[DFT-r2SCAN] Y3Mg4S8 [C2/m]: volume per atom = 20.8 Å^3/atom
[DFT-r2SCAN] Mg2Cu2SbAs [Pm]: volume per atom = 18.3 Å^3/atom
[DFT-r2SCAN] ScNiRu2B [P4/mmm]: volume per atom = 12.9 Å^3/atom
[r²SCAN+rVV10] C6H10 [P-1]: volume per atom = 7.5 Å^3/atom [lab value: volume = 7.64 Å³/atom (150 K, diffraction)]
[r²SCAN+U] CuCrF5 [C2/c]: volume per atom = 12.1 Å^3/atom
[DFT-r2SCAN] Ca2Pt9Ga6 [P6/mmm]: volume per atom = 18.7 Å^3/atom
[DFT-r2SCAN] Sc3GaB4 [Pmmm]: volume per atom = 12.0 Å^3/atom
[r²SCAN+rVV10] C12H12AgN3O5 [P-1]: volume per atom = 9.2 Å^3/atom
[r²SCAN+U] RaMnO3 [P6_3/mmc]: volume per atom = 14.5 Å^3/atom
[DFT-r2SCAN] ScAuP2 [P4/nmm]: volume per atom = 17.1 Å^3/atom
[r²SCAN+rVV10] Rb3TbHo2Se6 [C2/m]: volume per atom = 29.9 Å^3/atom
[DFT-r2SCAN] Sr2Ge3O8 [C2/m]: volume per atom = 12.6 Å^3/atom